Computed values

| compound | space group | system | experiment | method | remark | result |
|---|---|---|---|---|---|---|
| SnCd2Se3 | #139 | - | - | PET-OMAD-S (machine-learned potential) | without LO-TO splitting | maximum zone-center phonon frequency (no LO-TO splitting) 157 cm-1 |
| MgO | Pm-3n | - | MgO (magnesia, Fm-3m): density 3.58 g/cm³ | DFT (PBE) | - | a 5.627 Å; ρ 2.254 g cm⁻³; ⟨dNN⟩ 1.989 Å; shortest O–neighbor distance in the first coordination shell 1.989 Å; distance from O to its farthest first-shell neighbor 1.989 Å |
| Mg2ZnO3 | #164 | - | - | r2SCAN meta-GGA | - | theoretical direct band gap 3.974 eV |
| Fe2PtPd9 | #123 | in the Fe2PtNi9 lattice | - | r2SCAN meta-GGA | - | net spin moment 0.78 μ_B/atom |
| MnSe2O6 | #14 | [001] axis strained uniaxially by +1.5% | - | LAK | doubtful | effective mass of electrons 1.17 mₑ |
| aluminium nitride | - | 2D sheet | - | DFT (PBE) | - | effective mass of electrons 0.50 mₑ |
| zirconium disulphide | #141 | - | - | GFN1-xTB (tight binding) | doubtful: it relaxed to a cell whose proportions differ from the given one's by over 8% | volume 24.0 Å³/atom |
| Ta3VO10 | #6 | - | - | r2SCANh | - | theoretical band-gap energy 2.53 eV |
| berndtite (stannic sulfide) | #164 | - | a = 3.639, c = 5.884 Å (CdI2 type), density 4.5 g/cm³ (288 to 298 K) | PBE+D3(BJ) | - | a 3.667 Å; c-axis length 5.798 Å; ρ 4.496 g cm⁻³; ⟨dNN⟩ 2.582 Å |
| trigermanium tetranitride | #220 | +1.5% (111) biaxial strain, out-of-plane dimension fixed | - | DFT (PBEsol) | - | effective mass of electrons 0.19 mₑ |
| In2GaAl2P5 | #160 | - | - | HSE06 hybrid DFT | - | theoretical direct band gap 2.016 eV |
| GeBi2Te4 | - | sheet, +1% uniaxial strain in its plane, at right angles to a shortest lattice vector, other dimensions held | - | HSE06@PBE | - | theoretical direct band gap 0.952 eV |
| Mo2S3Te | #156 | - | - | DFT-LDA | - | theoretical direct band gap 1.023 eV |
| α-trisilicon tetranitride | #159 | ε_biax = -2.4% in the (0001) plane | unstrained Si3N4 (P31c): volume 10.49 Å³/atom (diffraction) | MACE-MPA-0 (machine-learned potential) | - | volume 10.3 Å³/atom |
| LaRu3Si2 | #191 | ε_biax = -1% in the (10-10) plane | - | PBE+SOC | - | DOS near EF (about ±0.2 eV) 0.887 states/eV per atom |
| LaPd5 | #191 | - | volume 17.97 Å³/atom (diffraction) | MACE-MPA-0 (machine-learned potential) | - | volume 19.1 Å³/atom |
| Sc3In3GaN7 | #160 | ε_biax = +2.25% in the (0001) plane | - | PET-OMAD-S (machine-learned potential) | - | strain energy Es 14.96 meV/atom; mean in-plane normal stress in the tension-positive convention 8.854 GPa |
| InGaP2 | Pmn21 | +2% uniaxial strain along [100] | - | DFT (PBEsol) | - | hole eff. mass (directional harmonic avg.) 0.162 mₑ; strain energy Es 2.833 meV/atom; uniaxial normal stress (compression negative) 2.043 GPa |
| CsLa2CAs | #99 | in the CsY2CAs lattice | - | DFT (PBEsol) | - | theoretical band-gap energy 0.00 eV |
| elemental silicon | #221 | under 5 GPa | - | DFT-LDA | - | DOS near EF (about ±0.2 eV) 0.411 states/eV per atom; mean Fermi velocity ⟨vF⟩ 13.23 10⁵ m/s |
| MnCoNi2B2 | #42 | - | - | PET-OMat-S (machine-learned potential) | - | K0 215 GPa |
| Sb3GaSe4Te2 | - | 2D sheet | - | DFT (PBE) | doubtful: the k-points may have missed a band edge, or a crossing of bands | ionisation energy 5.09 eV |
| TaVCN | #25 | [100] axis strained uniaxially by -0.75% | - | DFT (PBE) | - | volume 10.1 Å³/atom |
| TaW3N4 | #164 | - | - | DFT (PBE) | - | ρ 15.72 g cm⁻³; ⟨dNN⟩ 2.183 Å; a 2.869 Å; c-axis length 11.69 Å; average nearest-neighbor distance at the 6-coordinate W site 2.186 Å |